GW (G0W0 from PBE) predicts that AlN (Fm-3m) has a calculated smallest valence-to-conduction band gap at the same k-point of 7.175 eV. When AlN (F-43m) is measured, the smallest direct gap is 5.93 eV (film, spectroscopic ellipsometry).

PBE gives CSi₄Sn (Cm) ((010) in-plane biaxial strain of -2.25%, no out-of-plane cell relaxation) (remark: doubtful) a DOS near E_F (about ±0.4 eV) of 0.106 states/eV per atom.

PET-OMAD-S+D3(BJ) (machine-learned potential) predicts that CsKPtF6 (F-43m) has a bulk elastic modulus of 20 GPa.

r2SCAN gives ordered W₀.₅Mo₀.₅O₃ (P2₁/m) (remark: doubtful: it includes the strain energy of another functional's geometry) a formation energy from the elements of -2.1 eV/atom.

PET-OMAD-S (machine-learned potential) predicts that monoclinic LiO₂Y (P2₁/c) (uniaxial strain ∥ [010]: -2.4%) has an elastic strain energy of 2.950 meV per atom and a uniaxial stress (+ tensile, − compressive) of -3.049 GPa.

PBEsol gives Ag₄Al₅Cu (P-6m2) (+3.38% shear deformation between [11-20] and [0001]) a DOS near E_F (about ±0.2 eV) of 0.264 states/eV per atom, an elastic strain energy of 2.329 meV per atom and a shear stress τ of 1.344 GPa.

PBE predicts that CsLaMoO5 (P4/nmm) has an electron effective mass m* of 9.18 m₀.

PET-MAD-S 1.6 (machine-learned potential) predicts that ordered Na₁.₅Li₁.₅As (P3m1) has a Hill-averaged shear modulus G_H of 6.49 GPa, a Young's modulus (Voigt–Reuss–Hill average) of 17.97 GPa, a stiffness matrix element C11 of 39.31 GPa, a stiffness matrix element C12 of 35.25 GPa, a stiffness matrix element C13 of 3.53 GPa and a stiffness matrix element C33 of 71.67 GPa.

PBE predicts that CdO₆Sc₂Zn₂ (R3m) has a directional harmonic mean hole mass ⟨1/m_h*⟩⁻¹ of 1.119 m₀.

rev-vdW-DF2 predicts that MgO₄Sn₃ (P4mm) (at a pressure of 1.5 GPa) has a calculated bandgap energy of 0.9 eV.

r2SCAN predicts that HfSi₄V₃ (Pm) (remark: doubtful: it includes the strain energy of another functional's geometry) has a formation energy from the elements of -0.5 eV/atom.

r2SCAN predicts that yttrium niobate (P2₁) (remark: doubtful: it includes the strain energy of another functional's geometry) has a formation energy from the elements of -3.4 eV/atom.

LDA gives tetragonal strontium magnesium tungstate (uniaxial strain ∥ [001]: +0.5%) (remark: doubtful) a directional harmonic mean hole mass ⟨1/m_h*⟩⁻¹ of 1.951 m₀.

r2SCAN predicts that Co₂FeSn₃ (Cmmm) has a DOS near E_F (about ±0.2 eV) of 0.549 states/eV per atom, a near-E_F spin polarization of -7.67 % and a largest local magnetic moment (spin contribution) of 2.506 μ_B.

PBE predicts that ordered Ni₃Ge₀.₅Si₀.₅ (P4/mmm) (uniaxial strain ∥ [001]: +1%) has an average strain perpendicular to the loading direction of -0.334 %.

PET-OMAD-S (machine-learned potential) gives NbO₆Sr₂Ti (P4/mmm) ((110) in-plane biaxial strain of -3%) an elastic strain energy of 25.16 meV per atom and an average in-plane stress (tensile positive) of -11.29 GPa.